Calculated properties

1. rhombohedral potassium copper arsenide (KCu₄As₂) (space group R3̄m): PW91 DOS within ~0.2 eV of EF 0.298 states/eV per atom
2. hexagonal In₆GeS (space group P6̄m2), pressure: 1.5 GPa: LDA DOS within ~0.2 eV of EF 0.382 states/eV per atom
3. MgIn2GeO6 (space group P-6m2): r2SCAN E_form -1.94 eV per atom
4. Ca4GeN4 (space group P21/c): r2SCAN+D3(BJ)-ATM electron band mass 0.38 m₀
5. tetragonal intermetallic MnFe₂Pd₃ (space group P4/mmm), in the MnFe₂Ni₃ lattice: PBE net magnetization 1.35 Bohr magnetons per atom
6. monoclinic Sn₃GeSi₂N₈ (space group Pm), (100)-plane biaxial strain: +2%, cell clamped out of plane: LDA theoretical smallest valence-to-conduction band gap at the same k-point 0.952 eV
7. trigonal AlB₅N₄Sb₂ (space group P3m1): r2SCAN+rVV10 ρ_calc 4.280 g/cm3, average nearest-neighbor distance ⟨dNN⟩ 1.846 Å, cell parameter a 2.797 Å, unit-cell parameter c 21.80 Å, average of the 3 shortest interatomic distances from the Sb site 2.456 Å
8. ZrTiN2 (space group Pmmn): r2SCAN theoretical band-gap energy 0.00 eV
9. monoclinic yttrium scandium nitride (Y₃Sc₄N₇) (space group Cm): r2SCAN cell parameter a 14.45 Å, b 3.311 Å, unit-cell parameter c 8.126 Å, ρ_calc 5.019 g/cm3, average nearest-neighbor distance ⟨dNN⟩ 2.278 Å, interaxial angle β in the conventional cell 112.1 deg
10. cuprite (copper(I) oxide), pressure: 4 GPa: r2SCAN average volume per atom 12.5 Å^3/atom [experimental value: Cu2O (Pn-3m) at ambient pressure: volume = 12.97 Å³/atom (diffraction)]
11. Ge4S3Se5 (space group C2): LDA electron band mass 0.51 m₀
12. hexagonal intermetallic Na₂MgZn (space group P6₃/mmc): LDA (remark: without LO-TO splitting) highest optical phonon frequency at Γ 212 cm-1
13. LiCo6P4 (space group P-6m2): PET-OMAD-S (machine-learned potential) average volume per atom 10.8 Å^3/atom
14. orthorhombic Ti₃CN₂ (space group Cmcm): GFN1-xTB (tight binding) arithmetic mean of the Voigt and Reuss shear moduli 119.5 GPa, E_VRH 308.7 GPa, Γ-point frequency of the computational cell's topmost phonon branch 554.6 cm-1, energy difference ΔE with respect to the Cmmm ordered configuration -3.099 meV/atom, Voigt-Reuss-Hill Poisson ratio ν_VRH 0.292, vL (polycrystal) 8.684 km/s
15. orthorhombic titanium orthosilicate (space group Cmmm): PBE (remark: doubtful) mean clamped-ion dielectric constant 5.748, long-wavelength index of refraction (isotropic average) 2.398
16. VNbN2 (space group P63/mmc), on the lattice of VMoN2: PBE DOS within ~0.2 eV of EF 0.285 states/eV per atom